Simulation summary

## TiZr5C3 (titanium zirconium carbide) (R3, #146)
SevenNet-0 (machine-learned potential) results
bulk elastic modulus: 119 GPa

## Ca-Ni-Pt compound Ca2NiPt3 (R-3m, #166)
r2SCAN results
remark: without LO-TO splitting
highest Γ-point phonon frequency: 246 1/cm

## CaAg2Ge2 (I4/mmm), +1% uniaxial strain along [110]
r2SCAN results
cell volume per atom: 20.4 Å³/atom
expt.: unstrained CaAg2Ge2 (I4/mmm): volume = 20.49 Å³/atom (diffraction)

## SnAs (tin arsenide) (P63/mmc, #194)
MS1 results
density of electronic states g(E) within roughly 0.2 eV on either side of the Fermi level: 0.265 states/eV per atom